DFT results

Crystal	Space group	Case	expt.	Method	Calculated band gap E_g [eV]
W2Mo2Se7Te	Pm	-	-	r²SCAN+rVV10	0.8
ZrVSiN	R3m, No. 160	-	-	DFT-LDA	0.0
α-cesium chloride	-	(111) biaxial strain, ε = -0.75%	unstrained CsCl (Pm-3m): band gap = 8.3 eV	B3PW91	7.2
A15 Cr₃Ge	-	-	band gap = 0 eV (A15, a metal, no gap)	DFT (PBE)	0.0
Rb₂PdF₆	Fm-3m, No. 225	-3% biaxial (001) strain at constant perpendicular cell length	-	HSE06@PBE	4.4
Pt₆Si₅	P2₁/m, No. 11	-	-	DFT-LDA	0.0
titanium dioxide	P3₂21, No. 154	-	TiO2 (phase not stated): band gap = 3.12 eV (300 K)	PBEsol0	5.8
HfGe₄SiN₈	C2/m, No. 12	-0.75% strain applied along the [001] axis	-	HSE06@PBE	2.3
layered LiTiO2	R-3m	on the lattice of LiMoO2	-	DFT (PBEsol)	0.0
molybdenum sulfide selenide	P-3m1, No. 164	(0001) biaxial strain, ε = -0.8%	MoSeS (P3m1): band gap = 1.96 eV (film, 1 layer, 13 K, scanning tunnelling spectroscopy)	rev-vdW-DF2	0.8
CsBaI₃	Pm-3m, No. 221	using the CsPbI₃ cell parameters	-	DFT (PBEsol)	3.6
LiI	Fm-3m	at 3 GPa	LiI (Fm-3m) at ambient pressure: band gap = 6.0 eV	GW (G₀W₀@PBE)	6.0
Mo4SeTe7	Pm	-1.6% biaxial strain in the (001) plane	-	rev-vdW-DF2	0.7
Cd2SeTe	P3m1	+1.6% biaxial strain in the (0001) plane, other dimensions held	-	HSE06 hybrid DFT	1.1
Ta2S5	P2/m	-	-	r2SCAN meta-GGA	0.0
ordered W₀.₂₅Mo₀.₇₅S₂	Pmm2, No. 25	(010) biaxial strain, ε = +2%	-	HSE06@PBE	1.2